Simulation summary

formula & symmetry & functional & calculated band-gap energy [eV] & experimental value \\
\hline
orthorhombic Ag$_2$SiTe$_3$ & Cmc2$_1$, orthorhombic & r²SCAN+rVV10 & 0.85 & - \\
tetragonal AgCu$_2$VSe$_4$ & P$\bar{4}$2m, tetragonal & HSE & 1.62 & - \\
AuCu3-type ScGa$_3$ & - & r²SCAN & 0.00 & band gap 0 eV (a metal, no gap) \\
rhombohedral ordered In$_{1.5}$Al$_{0.5}$F$_3$ & R$\bar{3}$, rhombohedral & HSE & 2.90 & - \\
monoclinic ordered In$_{0.125}$Ga$_{0.875}$N & Cm, monoclinic & r²SCAN & 1.87 & - \\
trigonal BaSn$_2$S$_2$ & P$\bar{3}$m1, trigonal & HSE & 0.00 & - \\
monoclinic Os$_8$Al$_4$Ge$_3$Si$_6$ & Cc, monoclinic & HSE & 1.26 & - \\
monoclinic (ClO$_2$)PF$_6$ & C2/c, monoclinic & HSE & 3.72 & - \\